Simulation summary

crystal, space group, system, experimental value, method, cell volume per atom [Å³/atom]
trigonal Zr₄Si₂CN, #164, -2.25% isotropic strain within the (0001) plane, -, MACE-MPA-0 (machine-learned potential), 15.5
tetragonal La₃YSc₄Sb₄, #107, -, -, r2SCAN meta-GGA, 28.0
Mg2Si2P2SbAs, P1, -, -, r2SCAN meta-GGA, 23.5
CaLa2Ru, P4/mmm, -, -, LAK, 34.3
Pd5Al, P4/mmm, -, -, GGA-PBEsol, 14.3
tetragonal SrZnO₂, #123, -, SrZnO2 (Pnma): volume = 13.90 Å³/atom (diffraction), MS-PBEl, 14.3
Hf3TiN4, P4/mmm, -, -, HSE06 hybrid DFT, 11.1
rhombohedral LiSnF₃, #160, -, -, MS1, 13.7
monoclinic Ga2S3, Cc, -1.2% biaxial strain in the (001) plane, "unstrained Ga2S3 (Cc): volume = 21.34 Å³/atom (294 K, diffraction)", SevenNet-0 (machine-learned potential), 22.1
SrZrAs2O8, C2/m, -, -, GGA-PBEsol, 15.0
tetragonal Al₂ZnGeN₄, #82, -, -, r2SCAN meta-GGA, 10.8
rhombohedral MnNi₃, #166, -, MnNi3 (Pm-3m): volume = 11.60 Å³/atom (diffraction), SOGGA11, 12.3
BAl3P3Sb, Amm2, -, -, SOGGA, 19.8
CsK2Rb2F5, C2/m, -3% uniaxial strain along [001], -, r2SCAN meta-GGA, 21.7
Ga4AlBAs6, P3m1, -, -, r2SCAN meta-GGA, 21.3
trigonal InAl₅P₄Sb₂, #156, -, -, DFT-LDA, 23.2
monoclinic KI₂, #12, -, -, GGA-PBEsol, 46.3
Ta2ZrCN2, P3m1, -, -, HSE06 hybrid DFT, 11.2
monoclinic RaS₂, #15, -0.8% isotropic strain within the (001) plane, -, r2SCAN meta-GGA, 31.9
SrRhGa, P4/nmm, +0.75% biaxial strain in the (001) plane, -, AM05, 23.6
trigonal YScCu₂Ga₂, #164, under an applied pressure of 9 GPa, -, HSE06 hybrid DFT, 16.6
hexagonal Ca₂PdAuP₂, #187, -, -, r2SCAN meta-GGA, 20.4
tetragonal La₃MgN, #123, -, -, WC, 26.1
hexagonal LaAlO₃, #194, -, LaAlO3 (Pm-3m): volume = 11.08 Å³/atom (diffraction), GGA-PBEsol, 13.4